DFT results

1. monoclinic scandium ruthenium silicide (Sc2RuSi2) (space group C2/m, No. 12): r²SCAN (remark: metallic, and in good metals electrons carry most of the heat) electronic thermal conductivity by Wiedemann Franz at 300 K 7.0 W/(m K), bulk over shear modulus 1.70, longitudinal sound speed 6.93 km/s, transverse sound speed 3.98 km/s, mean sound speed 4.42 km/s, Debye temperature 510 K, minimum lattice thermal conductivity 1.2 W/(m K)
2. cubic W-Ru compound WRu3 (space group Pm-3m, No. 221): r²SCAN (remark: metallic, and in good metals electrons carry most of the heat) electronic thermal conductivity by Wiedemann Franz at 300 K 65 W/(m K), bulk over shear modulus 1.87, longitudinal sound speed 6.31 km/s, transverse sound speed 3.53 km/s, mean sound speed 3.93 km/s, Debye temperature 484 K, minimum lattice thermal conductivity 1.3 W/(m K)
3. η-Nb3Ni2Si: r²SCAN (remark: metallic, and in good metals electrons carry most of the heat) electronic thermal conductivity by Wiedemann Franz at 300 K 3.0 W/(m K), bulk over shear modulus 3.10, longitudinal sound speed 5.92 km/s, transverse sound speed 2.81 km/s, mean sound speed 3.16 km/s, Debye temperature 386 K, minimum lattice thermal conductivity 1.1 W/(m K)
4. hexagonal Sc-Al compound ScAl3 (space group P63/mmc, No. 194): r²SCAN (remark: metallic, and in good metals electrons carry most of the heat) electronic thermal conductivity by Wiedemann Franz at 300 K 44 W/(m K), bulk over shear modulus 1.67, longitudinal sound speed 7.24 km/s, transverse sound speed 4.18 km/s, mean sound speed 4.64 km/s, Debye temperature 535 K, minimum lattice thermal conductivity 1.3 W/(m K)
5. Hf4GeSi (space group I422): r²SCAN (remark: metallic, and in good metals electrons carry most of the heat) electronic thermal conductivity by Wiedemann Franz at 300 K 31 W/(m K), bulk over shear modulus 1.37, longitudinal sound speed 4.88 km/s, transverse sound speed 2.97 km/s, mean sound speed 3.28 km/s, Debye temperature 367 K, minimum lattice thermal conductivity 0.85 W/(m K)
6. α-Zr (space group P63/mmc, No. 194): r²SCAN (remark: metallic, and in good metals electrons carry most of the heat) electronic thermal conductivity by Wiedemann Franz at 300 K 17 W/(m K), bulk over shear modulus 2.32, longitudinal sound speed 4.83 km/s, transverse sound speed 2.53 km/s, mean sound speed 2.83 km/s, Debye temperature 294 K, minimum lattice thermal conductivity 0.67 W/(m K) [experiment: longitudinal speed of sound 4.65 km/s (polycrystal, 293 K), transverse speed of sound 2.25 km/s (polycrystal, 293 K), mean speed of sound 2.692 km/s (polycrystal, 298 K, Debye average of ultrasonic velocities), Debye temperature 291 K (compiled low-temperature limit)]
7. CaZnSi (space group P63/mmc): r²SCAN (remark: metallic, and in good metals electrons carry most of the heat) electronic thermal conductivity by Wiedemann Franz at 300 K 9.2 W/(m K), bulk over shear modulus 1.22, longitudinal sound speed 6.00 km/s, transverse sound speed 3.76 km/s, mean sound speed 4.14 km/s, Debye temperature 446 K, minimum lattice thermal conductivity 0.99 W/(m K)
8. cubic platinum zinc antimonide (PtZnSb) (space group F-43m, No. 216): r²SCAN (remark: metallic, and in good metals electrons carry most of the heat) electronic thermal conductivity by Wiedemann Franz at 300 K 59 W/(m K), bulk over shear modulus 4.92, longitudinal sound speed 3.81 km/s, transverse sound speed 1.52 km/s, mean sound speed 1.73 km/s, Debye temperature 190 K, minimum lattice thermal conductivity 0.52 W/(m K)
9. trigonal platinum boride (PtB) (space group P-3m1, No. 164): r²SCAN (remark: metallic, and in good metals electrons carry most of the heat) electronic thermal conductivity by Wiedemann Franz at 300 K 63 W/(m K), bulk over shear modulus 3.12, longitudinal sound speed 4.54 km/s, transverse sound speed 2.15 km/s, mean sound speed 2.42 km/s, Debye temperature 318 K, minimum lattice thermal conductivity 0.96 W/(m K)
10. Sm3Cu4Ge4 (space group Immm): r²SCAN (remark: metallic, and in good metals electrons carry most of the heat) electronic thermal conductivity by Wiedemann Franz at 300 K 31 W/(m K), bulk over shear modulus 1.52, longitudinal sound speed 4.82 km/s, transverse sound speed 2.85 km/s, mean sound speed 3.16 km/s, Debye temperature 358 K, minimum lattice thermal conductivity 0.85 W/(m K)
11. cubic Ca-La-Au-Zn compound CaLaAuZn (space group F-43m, No. 216): r²SCAN (remark: metallic, and in good metals electrons carry most of the heat) electronic thermal conductivity by Wiedemann Franz at 300 K 21 W/(m K), bulk over shear modulus 2.44, longitudinal sound speed 3.46 km/s, transverse sound speed 1.78 km/s, mean sound speed 1.99 km/s, Debye temperature 202 K, minimum lattice thermal conductivity 0.45 W/(m K)
12. orthorhombic hafnium titanium nitride (HfTi2N3) (space group Immm, No. 71): r²SCAN (remark: metallic, and in good metals electrons carry most of the heat) electronic thermal conductivity by Wiedemann Franz at 300 K 32 W/(m K), bulk over shear modulus 1.57, longitudinal sound speed 7.81 km/s, transverse sound speed 4.58 km/s, mean sound speed 5.08 km/s, Debye temperature 695 K, minimum lattice thermal conductivity 2.0 W/(m K)
13. tetragonal Ba-Zn-Ga-Al compound BaZnGa2Al (space group I-4m2, No. 119): r²SCAN (remark: metallic, and in good metals electrons carry most of the heat) electronic thermal conductivity by Wiedemann Franz at 300 K 27 W/(m K), bulk over shear modulus 1.42, longitudinal sound speed 4.42 km/s, transverse sound speed 2.66 km/s, mean sound speed 2.95 km/s, Debye temperature 312 K, minimum lattice thermal conductivity 0.69 W/(m K)
14. tetragonal strontium copper phosphide (SrCu4P3) (space group P4/mmm, No. 123): r²SCAN (remark: metallic, and in good metals electrons carry most of the heat) electronic thermal conductivity by Wiedemann Franz at 300 K 36 W/(m K), bulk over shear modulus 1.89, longitudinal sound speed 5.51 km/s, transverse sound speed 3.07 km/s, mean sound speed 3.42 km/s, Debye temperature 409 K, minimum lattice thermal conductivity 1.0 W/(m K)
15. orthorhombic Y4CS2 (space group Cmmm, No. 65): r²SCAN (remark: metallic, and in good metals electrons carry most of the heat) electronic thermal conductivity by Wiedemann Franz at 300 K 23 W/(m K), bulk over shear modulus 1.50, longitudinal sound speed 5.87 km/s, transverse sound speed 3.49 km/s, mean sound speed 3.86 km/s, Debye temperature 406 K, minimum lattice thermal conductivity 0.89 W/(m K)
16. hexagonal Y-Cu-Al-Sn compound Y3CuAl3Sn2 (space group P-62m, No. 189): r²SCAN (remark: metallic, and in good metals electrons carry most of the heat) electronic thermal conductivity by Wiedemann Franz at 300 K 24 W/(m K), bulk over shear modulus 1.66, longitudinal sound speed 5.07 km/s, transverse sound speed 2.93 km/s, mean sound speed 3.25 km/s, Debye temperature 346 K, minimum lattice thermal conductivity 0.78 W/(m K)